[PBE+D3] ordered In0.25Ga0.75N in Pm: electron band mass = 0.11 m_0
[DFT-LDA] rutile SnO2 in P42/mnm, -3% uniaxial strain along [001]: mean atomic volume = 11.6 Å³/atom; vs expt.: unstrained SnO2 (P42/mnm): volume 11.91 Å³/atom (diffraction)
[DFT (PBE)] AlGaCdS4, sheet, on the lattice of AlGaMgS4: average nearest-neighbor distance = 2.389 angstrom, z_max − z_min of the atomic positions = 9.612 angstrom, average nearest-neighbor distance at the 3-coordinate Cd site = 2.429 angstrom
[DFT (PBEsol)] LaO6RbSn2 in P4/mmm: GH = 90.82 GPa, aggregate Young's modulus Y (VRH) = 228.0 GPa, C11 = 285.5 GPa, C12 = 81.74 GPa, C13 = 90.54 GPa
[mBJ] HgS2Se2SiZn in P-4: electron band mass = 0.28 m_0
[WC] CMoN5Nb5 in P3m1, 8 GPa: density of electronic states g(E) within roughly 0.4 eV on either side of the Fermi level = 0.486 states/eV per atom
[DFT (PBEsol)] ordered CuInS1.5Se0.5 in C2, under biaxial strain of -1% in the (001) plane: E(ε) − E(0) = 1.368 meV per atom, mean in-plane stress (negative in compression) = -0.952 GPa
[HSEsol] Ge2SbScTe5 in P3m1, under biaxial strain of +3% in the (0001) plane: calculated minimum vertical band gap = 0.610 eV
[DFT (PBE)] CoSiTi in Pnma, +3% strain along the [010] axis, no transverse cell relaxation: average nearest-neighbor distance = 2.423 angstrom, minimum distance from Si to its nearest neighbors = 2.311 angstrom, first-shell Si bond distance (max.) = 2.676 angstrom
[PET-OMat-S (machine-learned potential)] Al2As3Ga in Imm2: formation energy from the elements = -0.43 eV atom⁻¹
[DFT (PBE)] TiCoNiSi6 in I4mm, +4.5% uniaxial strain along [100] (remark: doubtful): E(ε) − E(0) = 12.73 meV per atom
[DFT (PBEsol)] brookite O2Ti in Pbca, under biaxial strain of +1.6% in the (010) plane: hole effective mass (harmonic mean over directions) = 1.534 m_0, E(ε) − E(0) = 4.304 meV per atom, mean in-plane stress (negative in compression) = 4.268 GPa; vs expt.: unstrained O2Ti (anatase, I41/amd): hole mass 0.8 m_e (298 K)
[DFT (PBE)] K2NiF4-type Ba2O4Pb, 15 GPa (remark: without LO-TO splitting): highest optical phonon frequency at Γ = 689 cm-1
[revTPSS] Al2C4Mo3Ta3 in P3m1: density of electronic states g(E) within roughly 0.4 eV on either side of the Fermi level = 0.421 states/eV per atom
[DFT (PBE)] CsLaNb2O7 in P4/mmm, +2% uniaxial strain along [100]: unit-cell parameter c = 11.38 angstrom, mass density = 5.282 g/cm³, average nearest-neighbor distance = 2.129 angstrom, minimum distance from O to its nearest neighbors = 1.785 angstrom, first-shell O bond distance (max.) = 2.230 angstrom, strain averaged over the two transverse directions = -0.449 %; vs expt.: unstrained CsLaNb2O7 (P4/mmm): a = 3.908, c = 11.16 Å (296 K, diffraction)
[DFT (PBE)] O5SiW in Pmma (remark: doubtful: it includes the strain energy of another functional's geometry): formation energy from the elements = -2.08 eV atom⁻¹
[DFT (PBEsol)] C2MoSi in P3m1: formation energy from the elements = 0.20 eV atom⁻¹
[DFT (PBE)] Al5BN3P3 in Cm: calculated band gap = 0.00 eV
[HSE06@PBE] ordered Si0.25Ge0.75O2 in Immm: calculated band gap = 3.75 eV
[DFT (PBE)] AgNaSe in P4/nmm, under biaxial strain of +1.5% in the (001) plane: mean atomic volume = 22.9 Å³/atom
[HSE06@PBE] ZnAl2SiO6 in P-3m1: calculated band gap = 2.59 eV
[rev-vdW-DF2] ordered In0.5Ga0.5Se in P3m1, uniaxially strained by +1.5% along [11-20]: mean atomic volume = 27.5 Å³/atom
[PET-OMat-S+D3(BJ) (machine-learned potential)] C2HfSi in P6_3mc: softest optical mode frequency at q = 0 (negative if unstable) = 33.96 cm-1
[HSE06 hybrid DFT] rutile NbO2 in P42/mnm: calculated band gap = 0.00 eV; vs expt.: NbO2 (I41/a): band gap 0.88 eV